According to PBE+D3, orthorhombic perovskite sodium magnesium trifluoride (+4.5% uniaxial strain parallel to [100]) (remark: doubtful) has a hole conductivity effective mass (directional harmonic mean) of 7.211 m₀.
According to r²SCAN, Hf2ZrTiO8 (C222) (+0.5% isotropic strain within the (001) plane) (remark: doubtful) has a hole conductivity effective mass (directional harmonic mean) of 2.987 m₀.
According to r²SCAN, monoclinic silver antimony disulfide (C2/c) (under uniaxial strain of +1.5% in the [001] direction, other dimensions fixed) has a hole conductivity effective mass (directional harmonic mean) of 0.979 m₀, a total energy per atom referenced to zero strain of 0.748 meV/atom and a uniaxial stress (tension positive) of 0.719 GPa.
According to PBE, Ag2TaNbO6 (R-3) has a hole conductivity effective mass (directional harmonic mean) of 1.804 m₀.
At the PBEsol level, caustic soda (Pbcm) (remark: doubtful) shows a hole conductivity effective mass (directional harmonic mean) of 1.346 m₀.
According to PBEsol, LaLuAl2O6 (R32) has a hole conductivity effective mass (directional harmonic mean) of 0.919 m₀.
At the rev-vdW-DF2 level, mercury(I) bromide (I4/mmm) (strained +1.12% in shear between [110] and [001]) shows a hole conductivity effective mass (directional harmonic mean) of 0.683 m₀, a total energy per atom referenced to zero strain of 0.099 meV/atom and a shear stress τ of 0.091 GPa.
At the r²SCAN level, cadmium gallium sulfide (Fd-3m) (+2.4% uniaxial strain parallel to [001]) (remark: doubtful) shows a hole conductivity effective mass (directional harmonic mean) of 0.704 m₀. When unstrained CdGa2S4 (I-4) is measured, the hole mass is 0.59 m_e (single crystal, 10 K, analysis of measured exciton spectra).